Computed values

HSEsol gives ThNH (P63/mmc) a volume of 12.1 A^3/atom.
r²SCAN0 predicts that CsSiBO$_{4}$ (Pnma, orthorhombic) has a volume of 13.3 A^3/atom.
When Li2MnO3 (C2/m) is measured, the ordered moment is 2.345 μB (for Mn, 6 K, neutron powder diffraction). r²SCAN gives Li$_{2}$MnO$_{3}$ (Immm, orthorhombic) a largest local moment of 2.48 Bohr magnetons, a spontaneous magnetization of 0.00 T and an energy change from FM to the most stable non-FM ordering of -50 meV per magnetic atom.
PBE+U predicts that Cr$_{3}$O$_{8}$ (P-1, triclinic) has a formation energy of -1.74 eV atom⁻¹.
r²SCAN gives NaNi$_{3}$AlO$_{5}$ (P2$_{1}$/m, monoclinic) a crystallographic density D$_{x}$ of 5.48 g/cm³, an energy above the lowest-energy combination of other phases of 44 meV per atom and an E$_{coh}$ of 5.07 eV atom⁻¹.
r²SCAN predicts that Mn$_{2}$GaN$_{4}$ (Fd-3m, cubic) has a formation energy of -0.37 eV atom⁻¹.
RPBE against the same mixture gives Sr$_{4}$GeO$_{6}$ (R-3c, rhombohedral) (compare: mixture) a RPBE energy relative to the mixture of competing phases of 116 meV per atom.
r²SCAN+D4 gives PCl$_{9}$ (P-42$_{1}$m, tetragonal) a net spin moment of 0.00 μ_B/atom.
a test of r²SCAN+rVV10's magnetic order (no splitting calculated) gives ScCrBr$_{6}$ (P-31c, trigonal) an average altermagnetic splitting ⟨ΔE⟩ from HSE06 of 0.000 eV.
r²SCAN+U gives LiVO$_{2}$ (P-1, triclinic) a largest local moment of 1.48 Bohr magnetons, a spontaneous magnetization of 0.00 T and an energy change from FM to the most stable non-FM ordering of -59 meV per magnetic atom.
r²SCAN+rVV10 gives CsGaSe$_{3}$ (P2$_{1}$/c, monoclinic) (NSP calculation) a crystallographic density D$_{x}$ of 4.60 g/cm³ and an E$_{coh}$ of 3.32 eV atom⁻¹.
HSE gives FeAlSb$_{2}$O$_{8}$ (P2/m, monoclinic) a formation energy of -1.84 eV atom⁻¹.
GGA-PBE gives TaNbB$_{4}$ (P6/mmm, hexagonal) a volume of 9.2 A^3/atom.
r²SCAN+rVV10 predicts that CsZr$_{2}$O$_{3}$N (P-1, triclinic) has a net spin moment of 0.00 μ_B/atom.
HSE predicts that Ba$_{2}$Ge (Pnma, orthorhombic) has a computed band-gap energy of 0.30 eV.
Measurements on SrP2O6 (amorphous) find an optical gap of 6.8 eV (VUV transmission edge). r²SCAN gives strontium metaphosphate (C2, monoclinic) a computed band-gap energy of 6.15 eV.
r²SCAN+U gives GdW2O7(OH) (Pc) (remark: the magnetic order is undecided) a net spin moment of 0.58 μ_B/atom.
r²SCAN gives Rb$_{2}$MgCdH$_{6}$ (Fm-3m, cubic) a crystallographic density D$_{x}$ of 3.67 g/cm³, an energy above the lowest-energy combination of other phases of 53 meV per atom and an E$_{coh}$ of 2.03 eV atom⁻¹.
r²SCAN predicts that Eu$_{2}$ZnSi$_{3}$ (P6/mmm, hexagonal) has a volume of 21.4 A^3/atom.
GGA-PBE gives CrReO$_{4}$ (C2/m, monoclinic) a formation energy of -1.74 eV atom⁻¹.
r²SCAN+U gives Sr$_{2}$TiVO$_{6}$ (I4/mmm, tetragonal) a largest local moment of 0.75 Bohr magnetons, a spontaneous magnetization of 0.00 T and an energy change from FM to the most stable non-FM ordering of -18 meV per magnetic atom.
r²SCAN+rVV10 predicts that RbMn4As3 (P4/mmm) has a crystallographic density D$_{x}$ of 4.96 g/cm³, an energy above the lowest-energy combination of other phases of -52 meV per atom and an E$_{coh}$ of 3.54 eV atom⁻¹.
r²SCAN predicts that γ-zirconium monohydride (P4$_{2}$/mmc, tetragonal) has a crystallographic density D$_{x}$ of 5.84 g/cm³, an energy above the lowest-energy combination of other phases of -13 meV per atom and a density of states at the Fermi level of 0.44 per eV per atom.
GW (G0W0 from r²SCAN) gives cristobalite-type boron phosphate (I-4, tetragonal) a computed band-gap energy of 11.25 eV.
r²SCAN predicts that Ti3RuH8 (Pm-3m) has a crystallographic density D$_{x}$ of 5.03 g/cm³, an energy above the lowest-energy combination of other phases of 22 meV per atom, an E$_{coh}$ of 3.64 eV atom⁻¹ and a density of states at the Fermi level of 0.38 per eV per atom.
r²SCAN+rVV10 gives niobium triiodide (Pmmn, orthorhombic) a computed band-gap energy of 0.39 eV.
r²SCAN predicts that barium calcium tungstate (R-3, rhombohedral) has a crystallographic density D$_{x}$ of 6.66 g/cm³, an energy above the lowest-energy combination of other phases of -69 meV per atom and an E$_{coh}$ of 6.19 eV atom⁻¹.
GGA-PBE gives Lu2HfOs5Si2 (P4/mbm) (no spin) a formation energy of -0.48 eV atom⁻¹.
r²SCAN predicts that RbOH·3H$_{2}$O (Pm, monoclinic) has a volume of 9.1 A^3/atom.
r²SCAN gives tetragonal BiCoO3 (P4mm) a computed smallest direct gap of 1.68 eV.
GGA-PBE predicts that monoclinic wolframite scandium niobate has a crystallographic density D$_{x}$ of 4.70 g/cm³, an energy above the lowest-energy combination of other phases of -38 meV per atom and an E$_{coh}$ of 7.01 eV atom⁻¹.
r²SCAN+U gives PbFeVO5 (C2/c) a formation energy of -1.96 eV atom⁻¹.